First-principles data

Task: estimate the EAM (force field) result for rhombohedral Al$_{6}$CoNi in #160.
Answer: mean atomic volume 15.3 Å³ per atom

Task: estimate the EAM (force field) result for tetragonal CuFe$_{2}$Zr$_{3}$ in #123.
Answer: mean atomic volume 15.8 Å³ per atom

Task: estimate the PET-MAD-S 1.6 (machine-learned potential) result for cubic Cl$_{6}$CsFrTe in #216.
Answer: mean atomic volume 31.8 Å³ per atom

Q: What does HSE give for cotunnite-type CaH2 in Pnma?
A: The mean atomic volume is 11.9 Å³ per atom.
Experimentally, it has a volume of 12.25 Å³/atom (150 K, diffraction).

Task: estimate the GGA-PBEsol result for Sr2NiPt3SiGe3 in P-4m2.
Answer: mean atomic volume 18.5 Å³ per atom

Task: estimate the r²SCAN result for LiNbO3-type MgO$_{3}$Ti in #161.
Answer: mean atomic volume 10.2 Å³ per atom
As measured, MgO3Ti (R-3) has a volume of 10.25 Å³/atom (diffraction).

Q: What does r2SCAN+SOC give for tetragonal AsLa$_{2}$Se in #141?
A: The mean atomic volume is 29.1 Å³ per atom.

Q: What does HSE give for ZrAgInSn in Pmmm?
A: The mean atomic volume is 21.0 Å³ per atom.